{"compound": "CdHg4Mg2Te7", "space_group": "R3m, no. 160", "method": "PET-MAD-S 1.6 (machine-learned potential)", "remark": "without LO-TO splitting", "top optical phonon [cm-1]": 268}
{"compound": "Pd8Sn3", "space_group": "C2/m, no. 12", "method": "r²SCAN", "volume [Å³/atom]": 16.2}
{"compound": "TiS2 (titanium disulfide)", "space_group": "P6_3/mmc, no. 194", "method": "r²SCAN+rVV10", "remark": "doubtful: the gap is so narrow that the bands may be crossed or inverted", "theoretical smallest direct gap [eV]": 0.911}
{"compound": "HfRh4Zn2Si", "space_group": "P4/mmm", "method": "r²SCAN+SOC", "remark": "doubtful: it includes the strain energy of another functional's geometry", "energy of formation [eV/atom]": -0.83}
{"compound": "ordered Hf0.25Zr0.25Ti0.5Si2", "space_group": "Pm, no. 6", "method": "SevenNet-l3i5 (machine-learned potential)", "shear modulus (Hill average) [GPa]": 72.35, "Young's modulus (Hill average) [GPa]": 183.5, "Poisson's ratio (Hill average)": 0.268, "longitudinal speed of sound in a polycrystal [km/s]": 6.583, "transverse speed of sound in a polycrystal [km/s]": 3.706, "elastic Debye temperature [K]": 492.3}
{"compound": "Cu2HgPbSe2Te2", "space_group": "C2, no. 5", "system": "-2% uniaxial strain parallel to [001]", "method": "HSE06", "density of states within about 0.2 eV of the Fermi level [states/eV per atom]": 0.084}
{"compound": "Ag4Sr", "space_group": "I4/mmm, no. 139", "system": "(100) in-plane biaxial strain of -0.8%", "method": "r²SCAN", "lattice constant c [Å]": 12.01, "density [g/cm³]": 7.422, "mean distance to the nearest neighbour [Å]": 2.848, "shortest distance from Sr to its first shell of neighbours [Å]": 3.384, "longest distance from Sr to its first shell of neighbours [Å]": 3.760, "strain normal to the (100) plane [%]": 1.489}
{"compound": "Ag2CaSi2", "space_group": "I4/mmm, no. 139", "system": "(100) in-plane biaxial strain of -1.2%", "method": "r²SCAN+rVV10", "volume [Å³/atom]": 18.5}
{"compound": "ordered RbZn0.5Cd0.5As", "space_group": "P-4m2, no. 115", "method": "PBEsol+D3(BJ)", "remark": "doubtful: it includes the strain energy of another functional's geometry", "energy of formation [eV/atom]": -0.37}
{"compound": "Be3Cd5S7Te", "space_group": "Cm, no. 8", "system": "-1% uniaxial strain parallel to [010]", "method": "r²SCAN", "hole mass (harmonic mean over directions) [m_e]": 0.566, "energy relative to the unstrained cell [meV/atom]": 0.531, "uniaxial stress, positive in tension [GPa]": -0.695}
{"compound": "Sr3WO6 (tristrontium tungstate)", "space_group": "C2/m, no. 12", "method": "LAK", "remark": "doubtful: it includes the strain energy of another functional's geometry", "energy of formation [eV/atom]": -3.04}
{"compound": "PbSnTe2", "space_group": "Amm2", "method": "rev-vdW-DF2", "volume [Å³/atom]": 32.9}
{"compound": "ordered Cd0.5Mg0.375Zn0.125S0.25Te0.75", "space_group": "Cm, no. 8", "system": "shear strain of +3% between the [010] and [100] directions", "method": "r²SCAN", "mean electron mass [m_e]": 0.16}
{"compound": "Li6H2ClF3", "space_group": "Cm", "method": "r²SCAN", "mean electron mass [m_e]": 0.72}
{"compound": "CaLaNi8Sr2", "space_group": "R3m, no. 160", "method": "r²SCAN", "lattice constant a [Å]": 5.148, "lattice constant c [Å]": 25.25, "density [g/cm³]": 7.079, "mean distance to the nearest neighbour [Å]": 2.703, "shortest distance from Ca to its first shell of neighbours [Å]": 2.996, "longest distance from Ca to its first shell of neighbours [Å]": 3.125}
{"compound": "O8Pb5S", "space_group": "P2_1/c, no. 14", "system": "(001) in-plane biaxial strain of +1%", "method": "PBEsol", "volume [Å³/atom]": 17.9, "expt.": "unstrained O8Pb5S (P21/c): volume = 17.52 Å³/atom (diffraction)"}